BaCaNb2O6 (barium calcium niobium oxide) (P4/mmm, #123), (001)-plane biaxial strain: -1.5%
functional: DFT-PBEsol
cell length a: 3.967 Å
c-axis length: 8.123 Å
D_calc: 5.966 g/cm³
average distance from each atom to its closest neighbor: 2.155 Å
shortest Ca–neighbor distance in the first coordination shell: 2.781 Å
maximum first-shell bond length around calcium: 2.805 Å

BaSrZr2O6 (barium strontium zirconium oxide) (Amm2, #38), (010)-plane biaxial strain: +1.5%
functional: DFT-PBE
cell length a: 8.532 Å
b-axis lattice constant: 5.887 Å
c-axis length: 6.047 Å
D_calc: 5.504 g/cm³
average distance from each atom to its closest neighbor: 2.237 Å
shortest O–neighbor distance in the first coordination shell: 2.076 Å

MoGeSi (I4mm, #107), (001)-plane biaxial strain: +2%
functional: DFT-PBEsol
cell length a: 3.311 Å
c-axis length: 7.950 Å
D_calc: 7.496 g/cm³
average distance from each atom to its closest neighbor: 2.613 Å
shortest Si–neighbor distance in the first coordination shell: 2.596 Å
maximum first-shell bond length around silicon: 2.717 Å

Ti2MnPd20C6 (Fm-3m)
functional: DFT-PBE
cell length a: 11.53 Å

InAlN2 (P3m1), -0.8% biaxial strain in the (0001) plane
functional: DFT-PBEsol
cell length a: 3.281 Å
c-axis length: 5.474 Å
D_calc: 5.527 g/cm³
average distance from each atom to its closest neighbor: 1.948 Å
shortest In–neighbor distance in the first coordination shell: 2.090 Å
maximum first-shell bond length around indium: 2.173 Å

L12 Ni3Ge
functional: DFT-PBE
cell length a: 3.579 Å
D_calc: 9.011 g/cm³
average distance from each atom to its closest neighbor: 2.531 Å
experiment: a = 3.572 Å

ordered Ba0.5Sr0.5Si2 (I-4m2, #119), (001)-plane biaxial strain: -0.75%
functional: DFT-PBEsol
cell length a: 4.463 Å
c-axis length: 13.96 Å
D_calc: 4.028 g/cm³
average distance from each atom to its closest neighbor: 2.633 Å
shortest Si–neighbor distance in the first coordination shell: 2.310 Å
maximum first-shell bond length around silicon: 2.510 Å

HoNi4Si2 (holmium nickel silicide) (Pnnm, #58)
functional: DFT-PBE
cell length a: 6.697 Å
b-axis lattice constant: 14.73 Å
c-axis length: 3.829 Å

SnSSe (Cm, #8), +2% [010] uniaxial strain
functional: PBE+D3(BJ)
cell length a: 24.37 Å
b-axis lattice constant: 3.828 Å
c-axis length: 6.468 Å
D_calc: 5.248 g/cm³
average distance from each atom to its closest neighbor: 2.628 Å
shortest Sn–neighbor distance in the first coordination shell: 2.580 Å

ordered Ge0.75Si0.25 (P63mc, #186)
functional: DFT (LDA)
cell length a: 3.931 Å
c-axis length: 12.88 Å
D_calc: 4.738 g/cm³
average distance from each atom to its closest neighbor: 2.394 Å

Mn-Fe-Pd-Ni compound MnFe2Pd4Ni5 (Pmm2, #25)
functional: DFT-PBEsol
cell length a: 3.683 Å
b-axis lattice constant: 3.690 Å
c-axis length: 10.84 Å
D_calc: 9.988 g/cm³
average distance from each atom to its closest neighbor: 2.523 Å
shortest Mn–neighbor distance in the first coordination shell: 2.588 Å

Rb3HI2 (P4/mmm, #123)
functional: PBE+D3(BJ)
cell length a: 4.980 Å
c-axis length: 11.44 Å
D_calc: 2.992 g/cm³
average distance from each atom to its closest neighbor: 3.268 Å

Cs2PtAuO6 (cesium platinum gold oxide) (Fm-3m, #225), pressure: 20 GPa
functional: DFT-PBE
cell length a: 8.062 Å
D_calc: 9.557 g/cm³
average distance from each atom to its closest neighbor: 2.139 Å
shortest Pt–neighbor distance in the first coordination shell: 1.942 Å
maximum first-shell bond length around platinum: 1.942 Å
dilatation ΔV/V: -15.20 %

Ba2PCl (R-3m, #166)
functional: DFT (LDA)
cell length a: 4.550 Å
c-axis length: 21.81 Å
D_calc: 4.344 g/cm³
average distance from each atom to its closest neighbor: 3.156 Å
shortest P–neighbor distance in the first coordination shell: 3.114 Å
maximum first-shell bond length around phosphorus: 3.114 Å
experiment: a = 4.63, c = 22.71 Å (anti-α-NaFeO2 type), density = 4.01 g/cm³ (anti-α-NaFeO2 type)

LiMn8O13 (R-3)
functional: PBE+U
cell length a: 7.816 Å
c-axis length: 14.22 Å

δ-Ni5Ga3, -2% [001] uniaxial strain
functional: DFT-PBEsol
cell length a: 6.751 Å
b-axis lattice constant: 7.444 Å
c-axis length: 3.621 Å
D_calc: 9.172 g/cm³
average distance from each atom to its closest neighbor: 2.428 Å
shortest Ni–neighbor distance in the first coordination shell: 2.376 Å
experiment: Ni5Ga3 (Cmmm): a = 6.72, b = 7.53, c = 3.77 Å (diffraction, on the paper's own axes)

Cu6TaVSe8 (P-4m2), -1% biaxial strain in the (001) plane
functional: DFT-PBEsol
cell length a: 7.783 Å
c-axis length: 5.586 Å
D_calc: 6.110 g/cm³
average distance from each atom to its closest neighbor: 2.384 Å
shortest Cu–neighbor distance in the first coordination shell: 2.367 Å
maximum first-shell bond length around copper: 2.423 Å

GaP (gallium phosphide) (R-3m, #166), pressure: 12 GPa
functional: DFT (LDA)
cell length a: 3.654 Å
c-axis length: 18.28 Å
D_calc: 4.747 g/cm³
average distance from each atom to its closest neighbor: 2.199 Å
shortest Ga–neighbor distance in the first coordination shell: 2.262 Å
maximum first-shell bond length around gallium: 2.323 Å
experiment: GaP (zincblende, F-43m) at ambient pressure: density = 4.14 g/cm³ (300 K)

BN (P63/mmc, #194)
functional: rVV10
cell length a: 2.516 Å
c-axis length: 6.691 Å
D_calc: 2.248 g/cm³
average distance from each atom to its closest neighbor: 1.452 Å
experiment: a = 2.5, c = 6.65 Å (hexagonal), density = 2.3 g/cm³ (hexagonal, theoretical full density)

orthorhombic BaI2
functional: DFT-PBE
cell length a: 8.971 Å
b-axis lattice constant: 5.429 Å
c-axis length: 10.84 Å
D_calc: 4.921 g/cm³
average distance from each atom to its closest neighbor: 3.543 Å
shortest Ba–neighbor distance in the first coordination shell: 3.526 Å
experiment: a = 8.922, b = 5.304, c = 10.695 Å (quoted from Brackett et al., on the paper's own axes), density = 5.15 g/cm³ (orthorhombic, 298 K)

TiSiC2 (P3m1), +0.8% biaxial strain in the (11-20) plane
functional: DFT-PBEsol
cell length a: 3.261 Å
c-axis length: 5.093 Å
D_calc: 3.564 g/cm³
average distance from each atom to its closest neighbor: 1.920 Å
shortest C–neighbor distance in the first coordination shell: 1.888 Å
maximum first-shell bond length around carbon: 2.118 Å

Mo4SSe6Te (Pm)
functional: PBE+D3(BJ)
cell length a: 5.689 Å
b-axis lattice constant: 3.289 Å
c-axis length: 12.82 Å
D_calc: 7.044 g/cm³
average distance from each atom to its closest neighbor: 2.510 Å
conventional-cell β: 90.02 degrees

AgAuO (Cmme), +0.8% uniaxial strain along [100]
functional: DFT-PBEsol
cell length a: 6.408 Å
b-axis lattice constant: 7.592 Å
c-axis length: 4.224 Å
D_calc: 10.37 g/cm³
average distance from each atom to its closest neighbor: 2.034 Å
shortest Au–neighbor distance in the first coordination shell: 1.996 Å

CuPt-ordered InP0.5As0.5 (R3m, #160), -1% [0001] uniaxial strain
functional: DFT-PBEsol
cell length a: 4.241 Å
c-axis length: 20.53 Å
D_calc: 5.227 g/cm³
average distance from each atom to its closest neighbor: 2.564 Å
shortest P–neighbor distance in the first coordination shell: 2.538 Å
maximum first-shell bond length around phosphorus: 2.571 Å